First-principles data

ordered Mg0.25Zn0.75O (Pmm2), -0.75% biaxial strain in the (001) plane by PBE => atomic volume 12.3 Å³/atom
SnCdO2 (Pm) by PBE => atomic volume 17.9 Å³/atom
Li2AuBi (F-43m) by MACE-MPA-0 (machine-learned potential) => atomic volume 19.6 Å³/atom [expt.: volume = 18.38 Å³/atom (diffraction)]
CoNi2Al3 (P4/mmm) by PBE+rVV10L => atomic volume 11.9 Å³/atom